{"formula": "ordered Ba0.75Ca0.25Si2", "sg": "R32, #155", "xc": "HSE06", "arithmetic mean of the Voigt and Reuss shear moduli [GPa]": 38.43, "aggregate Young's modulus Y (VRH) [GPa]": 94.99, "maximum zone-centre phonon frequency ω_max of the modelled cell [1/cm]": 410.3, "ΔH_mix relative to BaSi2 (P4332) and CaSi2 (P4332) [meV/atom]": 2.634, "ν (Hill average)": 0.236, "longitudinal sound velocity vl (polycrystalline) [km/s]": 5.367}
{"formula": "SrCaNBr", "sg": "R3m, #160", "xc": "PBEsol", "lowest optical phonon frequency at Γ (imaginary shown as negative) [1/cm]": 84.78, "average electronic part of the relative permittivity": 5.158, "lattice thermal conductivity at room temperature, averaged over x, y and z [W/m-K]": 3.528, "κL (⊥ c, 300 K) [W/m-K]": 4.063, "lattice thermal conductivity κL along c at room temperature [W/m-K]": 2.458, "average lattice thermal conductivity of the isotopically pure crystal at room temperature [W/m-K]": 3.558}
{"formula": "In2Al3As3Sb2", "sg": "Imm2, #44", "xc": "SevenNet-0 (machine-learned potential)", "lowest optical phonon frequency at Γ (imaginary shown as negative) [1/cm]": 36.67}
{"formula": "ScPtC2", "sg": "P4/nmm", "xc": "HSE06", "DOS within ~0.2 eV of EF [states/eV per atom]": 0.206}
{"formula": "RhCuTe4", "sg": "P2/m", "xc": "WC", "cell volume per atom [Å^3/atom]": 24.1}
{"formula": "AlBP2", "sg": "Pmn21, #31", "xc": "HSE06", "lattice parameter a [Å]": 3.462, "b-axis length [Å]": 6.320, "lattice parameter c [Å]": 5.712, "theoretical density [g cm⁻³]": 2.650, "mean distance to the closest neighbouring atom [Å]": 2.071, "average P nearest-neighbor distance [Å]": 2.010}
{"formula": "Zr6WPt", "sg": "I4/mmm, #139", "case": "at 3 GPa", "xc": "PET-OMAD-S (machine-learned potential)", "lowest optical phonon frequency at Γ (imaginary shown as negative) [1/cm]": 97.55}
{"formula": "BaScCuTe3", "sg": "Cmcm, #63", "xc": "vdW-DF2", "hole effective mass (harmonic mean over directions) [m0]": 0.280}
{"formula": "Zr3Sn", "sg": "P63/mmc, #194", "xc": "CHGNet 0.3.0 (machine-learned potential)", "cell volume per atom [Å^3/atom]": 22.4, "experiment": "Zr3Sn (Pm-3n): volume = 22.31 Å³/atom (diffraction)"}
{"formula": "In4GaSb5", "sg": "R3m", "xc": "r2SCAN", "theoretical density [g cm⁻³]": 5.562, "mean distance to the closest neighbouring atom [Å]": 2.782, "lattice parameter a [Å]": 4.579, "lattice parameter c [Å]": 56.13, "average nearest-neighbor distance at the 4-coordinate Sb site [Å]": 2.805}
{"formula": "Ti6MoAlC4", "sg": "P-6m2", "xc": "PET-MAD-S 1.6 (machine-learned potential)", "lowest optical phonon frequency at Γ (imaginary shown as negative) [1/cm]": -38.36}
{"formula": "KCP", "sg": "Cc, #9", "xc": "LDA", "bulk elastic modulus [GPa]": 11}